Crystal	Space group	System	Method	Remark	Result	experimental value
ZrTa₆C₇	R3̄m, No. 166	-0.75% equibiaxial strain in (0001)	PET-OMat-S (machine-learned potential)	-	V/N 11.3 Å³/atom	-
MoReS₄	P6̄m2, No. 187	-	WC	-	density of states N(E) averaged over approximately EF ± 0.2 eV 0.565 states/eV per atom	-
cubic scandium mononitride	-	-	GGA-PBE	-	V/N 11.5 Å³/atom	volume 10.94 Å³/atom (diffraction)
In2PAs	F-43m	-	MACE-MPA-0 (machine-learned potential)	without LO-TO splitting	top zone-centre optical mode 308 cm⁻¹	-
NbMo₂	Fmmm, No. 69	-	GGA-PBE	-	softest optical mode frequency at q = 0 (negative if unstable) 144.4 cm⁻¹	-
NaMn7O7F	P3m1	-	GGA-PBE	not the ground state	net magnetization 2.19 μ_B/atom	-
L12 Pt₃Sn	-	-	r²SCAN	-	C44 74.61 GPa; Voigt-Reuss-Hill Poisson ratio ν_VRH 0.364; longitudinal sound speed in the polycrystalline material 4.181 km/s; isotropic aggregate VS 1.933 km/s; elastic Debye temperature θD 255.4 K	-
Pb₃S₂Se	P3̄m1, No. 164	-1% equibiaxial strain in (0001)	GGA-PBEsol	-	theoretical energy band gap 0.00 eV	-
AuInO₂	P6₃/mmc, No. 194	+2.4% [112̄0] uniaxial strain	PET-OMat-S (machine-learned potential)	-	V/N 15.6 Å³/atom	-
Dy₃NiGaS₇	P6₃, No. 173	-	GGA-PBE	-	V/N 20.4 Å³/atom	-
MgHfHg₆	P6̄m2, No. 187	-	GGA-PBE	-	V/N 22.2 Å³/atom	-
WTaSe3Te	P3m1	-	PBE+D3(BJ)	-	formation energy from the elements -0.52 eV/atom	-
ScMoC₂	P6₃/mmc, No. 194	-	BLYP	-	V/N 11.6 Å³/atom	-
HfTi3O8	P2	-	GGA-PBEsol	-	reciprocal of the direction-averaged inverse hole effective mass 1.983 m0	-
ZrSn₂S₆	C2/m, No. 12	-	LDA	-	average electron effective mass 0.70 m0	-
Fe₃Co₃Cd₂C₂	P4mm, No. 99	-	GGA-PBE	-	density of states N(E) averaged over approximately EF ± 0.2 eV 0.852 states/eV per atom; spin polarization near EF -55.10 %; maximum local spin moment 1.541 Bohr magnetons	-